## CuGaO2 in Pna2_1
HISS results
theoretical widest gap near the Fermi level: 2.150 eV
theoretical gap between filled and empty levels: 2.150 eV
experiment: optical gap 1.47 eV (at an unstated temperature, by diffuse reflectance, on a powder)

## Sc6IrO12 in R-3
PBE0 results
remark: doubtful
theoretical widest gap near the Fermi level: 2.836 eV

## BeGaAlSe4 in I-4, neutral vacancy on the Al sublattice (V_Al), 56 atoms per supercell
r2SCAN+D4 results
net spin moment of the cell: 3 μB
largest spin moment on one atom: 0.340 μB

## Fe3Pt(0001) slab in R-3m, film thickness 4.3 Å
HSE results
work function: 4.1 eV